First-principles data

formula	space group	expt.	theory	remark	result
tetragonal TiBe12	I4/mmm, No. 139	-	r2SCAN0	-	magnetic moment 0.00 μB per atom
Ba3MgTa2O9	P-3m1	volume = 13.65 Å³/atom (diffraction)	DFT (r2SCAN)	-	atomic volume 13.8 Å3/atom
Sr(N3)2	Fddd	-	PBE0	-	electronic dielectric constant 2.74
antifluorite Mg2Si	-	smallest direct gap = 2.17 eV (roughly, at 77 K, by reflectivity)	r2SCAN+rVV10	-	calculated E_g^dir 2.45 eV
hexagonal Sc3In	P63/mmc	Debye temperature = 343 K (from elastic constants, sound velocity)	revPBE+D3	-	longitudinal sound velocity 5.27 km/s; transverse acoustic velocity 3.13 km/s; Θ_D 368 K
bixbyite In2O3	-	-	revPBE+D3	-	elastic stiffness coefficient c33 223 GPa; elastic stiffness coefficient c44 56.4 GPa; elastic stiffness coefficient c66 56.4 GPa
Heusler Mn2VAl	Fm-3m, No. 225	a = 5.909 Å (L2_1 Heusler, polycrystal, 298 K, as-cast, partial atomic disorder, X-ray diffraction)	DFT (r2SCAN)	-	cell length a 6.055 angstrom
CsCl-type TlBr	-	zone-centre TO phonon = 43 cm⁻¹ (infrared reflectivity oscillator fit)	DFT (PBEsol)	without LO-TO splitting	maximum zone-center phonon frequency (no LO-TO splitting) 38 cm⁻¹